* stannite-type Cu2HgSnSe4, ruthenium replacing copper (RuCu), 1 of 8 replaced: HSE06 hybrid DFT computed largest spacing between adjacent energy levels near the Fermi level 0.367 eV, computed energy gap between occupied and unoccupied states 0.000 eV [experiment: undoped Cu2HgSnSe4 (stannite, I-42m): band gap 0.17 eV (300 K, direct)]
* RbVOBr4 in C2, neutral native oxygen interstitial (O_i), supercell size: 28 atoms: HSE06+D3 (remark: doubtful: it relaxed to a cell whose proportions differ from the given one's by over 8%) computed largest spacing between adjacent energy levels near the Fermi level 1.721 eV, computed energy gap between occupied and unoccupied states 1.721 eV
* InNH5OF4 in P-1: GW (G0W0@r2SCAN) computed largest spacing between adjacent energy levels near the Fermi level 8.655 eV, computed energy gap between occupied and unoccupied states 8.655 eV
* Cs2NiP2S6 in P2_1/c, barium replacing cesium (BaCs), 1 of 8 replaced: HSE06 hybrid DFT (remark: doubtful) computed largest spacing between adjacent energy levels near the Fermi level 1.729 eV
* germanium difluoride in P2_12_12_1: DSH computed largest spacing between adjacent energy levels near the Fermi level 6.622 eV, computed energy gap between occupied and unoccupied states 6.622 eV
* BaHOBr in Pnma, tellurium replacing bromine (TeBr), 1 of 8 replaced: N12 computed largest spacing between adjacent energy levels near the Fermi level 3.088 eV, computed energy gap between occupied and unoccupied states 0.073 eV
* strontium dithionate, freestanding sheet: WC computed largest spacing between adjacent energy levels near the Fermi level 5.939 eV, computed energy gap between occupied and unoccupied states 5.939 eV
* RbIn5S8 in C2/m, phosphorus replacing sulfur (PS) (site 4 of 4), 1 of 16 replaced: DD-r2SCANH (remark: doubtful) computed largest spacing between adjacent energy levels near the Fermi level 1.388 eV
* strontium tungstate in C2/c: evGW0@r2SCAN computed largest spacing between adjacent energy levels near the Fermi level 7.308 eV, computed energy gap between occupied and unoccupied states 7.308 eV
* Se2S in P2_1, chlorine replacing selenium (ClSe) (site 2 of 2), 1 of 24 replaced: GW (G0W0@r2SCAN) computed largest spacing between adjacent energy levels near the Fermi level 1.348 eV, computed energy gap between occupied and unoccupied states 1.126 eV
* Sn6SiO8 in F-43m: AM05 computed largest spacing between adjacent energy levels near the Fermi level 1.461 eV, computed energy gap between occupied and unoccupied states 1.461 eV
* zirconium trisulfide in P2_1/m: r2SCAN0 computed largest spacing between adjacent energy levels near the Fermi level 2.894 eV, computed energy gap between occupied and unoccupied states 2.894 eV [experiment: band gap 2.0 eV (roughly, at an unstated temperature)]